{"formula": "Cu2Al", "case": "(001) surface slab, ≈11 Å thick, Al → Ag substitution at the outermost Al sites", "xc": "HSE06", "calculated E_g [eV]": 0.0}
{"formula": "Ti3AlP", "sg": "Cmcm", "xc": "BEEF-vdW", "density of states N(E) averaged over approximately E_F ± 0.4 eV [states/eV per atom]": 0.869}
{"formula": "InGa3PSb3(010) surface", "sg": "P1", "case": "6.4 Å slab", "xc": "PBEsol", "density of states N(E) averaged over approximately E_F ± 0.2 eV [states/eV per atom]": 0.073}
{"formula": "TiTaW2", "sg": "F-43m", "case": "neutral O_{i}, 32-atom supercell", "xc": "BEEF-vdW", "density of states N(E) averaged over approximately E_F ± 0.4 eV [states/eV per atom]": 0.972}
{"formula": "Sr8Ag(101) surface", "sg": "I4/mmm", "case": "8.4 Å slab", "xc": "r2SCAN+rVV10+SOC", "remark": "doubtful: it includes the strain energy of another functional's geometry", "surface energy σ [J m-2]": 0.4}
{"formula": "melilite-type Sr2CuSi2O7", "case": "La_{Sr}, 1 of 8 replaced", "xc": "r2SCANh", "calculated largest gap near E_F [eV]": 1.806, "calculated highest occupied to lowest unoccupied eigenvalue gap [eV]": 0.000, "net μ_spin per cell [Bohr magnetons]": 3, "largest on-site spin moment [Bohr magnetons]": 0.680}
{"formula": "CdHgTe2", "sg": "Pnma", "case": "(100) surface, 11.6 Å film", "xc": "HSE06", "calculated direct gap E_g,dir [eV]": 1.605}
{"formula": "Rb2CdSe2O6", "sg": "R-3m", "case": "As substituting for O, 1 in 24", "xc": "DD-r2SCANH", "remark": "doubtful", "calculated largest gap near E_F [eV]": 3.370, "experiment": "undoped Rb2CdSe2O6 (R-3m): band gap 4.75 eV (powder, UV-vis diffuse reflectance)"}
{"formula": "Au4Ag7Sb", "sg": "C2/m", "xc": "r2SCAN", "cell parameter a [Å]": 9.291, "lattice parameter b [Å]": 4.167, "unit-cell parameter c [Å]": 11.87, "ρ_calc [g/cm3]": 12.77, "nearest-neighbor distance averaged over all atoms [Å]": 2.889, "conventional unit cell angle β [°]": 109.6}
{"formula": "beta-HgB4O7", "case": "Al_{B} (site 2 of 2), 1 of 16 replaced", "xc": "HSE06", "remark": "doubtful: it includes the strain energy of another functional's geometry", "ΔE_sub [eV]": -0.6}
{"formula": "RbKC2(010) surface", "sg": "Pnma", "case": "14.3 Å slab", "xc": "rev-vdW-DF2", "conduction band minimum below the vacuum level [eV]": 1.4}
{"formula": "Sc4P3Te", "sg": "P63/mmc", "case": "Ta substituting for Sc (3-fold site), 3.12% Ta", "xc": "PBEsol", "density of states N(E) averaged over approximately E_F ± 0.4 eV [states/eV per atom]": 0.287}